Calculated properties

We ran PBE0@PBE on InGaAl2Se6 (Pm) (+4.5% shear strain between [001] and [010]) and found that its calculated bandgap is 2.46 eV.
When a freestanding sheet of MoSeTe (+2.4% biaxial strain in its plane) is calculated with HSEsol, the calculated bandgap is 1.62 eV.
When VCuCl₂F (C2/m) (at 3 GPa) is calculated with HSE06, the calculated bandgap is 3.02 eV.
We ran HSE06 on Ba₄AlFeNb₂O₁₂ (Amm2) and found that its calculated bandgap is 2.08 eV.
We ran PBEsol on BaCaF2Cl2 (P4mm) and found that its calculated bandgap is 4.88 eV.
We ran PBEsol on Ni₃Co₃Al₂ (P6̄m2) (on the lattice of Ir3Co3Al2) and found that its calculated bandgap is 0.00 eV.
We ran revTPSS on WMoCuAl₅ (P4/mmm) (+1.6% biaxial strain in the (001) plane) and found that its calculated bandgap is 0.00 eV.
We ran PBE on SnSrTi₂O₆ (P4/mmm) and found that its calculated bandgap is 1.56 eV.
We ran GW (G₀W₀@PBE) on NaCl-type BaS and found that its calculated bandgap is 3.53 eV. When BaS (Fm-3m) is measured, the band gap is 4.0 eV.
We ran PBE on Tl₃AsS₃ (R3m) (at 1 GPa) and found that its calculated bandgap is 0.92 eV.
When GeSi₂O₆ (C222) is calculated with HSE06@PBE, the calculated bandgap is 6.68 eV.
When cubic SrTiO₃ (Pm3̄m) (-2.4% biaxial strain in the (110) plane) is calculated with HSEsol, the calculated bandgap is 3.10 eV. Experimentally, unstrained SrTiO3 (Pm-3m) has a band gap of 3.2 eV (powder, photoelectrochemical photocurrent spectrum).
We ran HSE06+D3(BJ) on Sn₄Ge₃Si₅ (Cm) (+3% biaxial strain in the (100) plane) (remark: doubtful: the step to a band edge, which was taken from another method's bands, may not hold here) and found that its calculated bandgap is 0.00 eV.
We ran PBE+D3(BJ) on W₃MoTe₈ (Pm) (+2.25% uniaxial strain along [001], other dimensions held) and found that its calculated bandgap is 0.00 eV.
When Sc4In3AlN8 (Pm) is calculated with r²SCAN, the calculated bandgap is 1.55 eV.
When Ga4Se3S (P3m1) (-3.6% biaxial strain in the (0001) plane, other dimensions held) is calculated with GLLB-SC, the calculated bandgap is 2.13 eV.
We ran r²SCAN on In₂GaAs₃ (Imm2) and found that its calculated bandgap is 0.28 eV.
We ran HSE06 on LiBeP (P4/nmm) and found that its calculated bandgap is 1.88 eV.
We ran BLYP on Mg₂TeS (P4̄m2) and found that its calculated bandgap is 1.77 eV.
We ran PBE+D3(BJ) on W3MoSe8 (Imm2) (-3% biaxial strain in the (010) plane) and found that its calculated bandgap is 0.82 eV.
When TaO2F (P42/mmc) (-3% biaxial strain in the (001) plane) is calculated with HSE06@PBE, the calculated bandgap is 4.00 eV. Experimentally, unstrained TaO2F (Pm-3m) has an optical gap of 4.1 eV (powder, diffuse reflectance).
We ran PBE on Y₂SSe₂ (P6̄m2) (+2% biaxial strain in the (0001) plane, other dimensions held) and found that its calculated bandgap is 0.91 eV.
We ran rSCAN on LiAgGa2S4 (I-42m) (+1.2% biaxial strain in the (001) plane) and found that its calculated bandgap is 1.85 eV.
We ran revTPSS on HfSnO₄ (P4̄m2) (on the lattice of HfTiO4) and found that its calculated bandgap is 2.33 eV.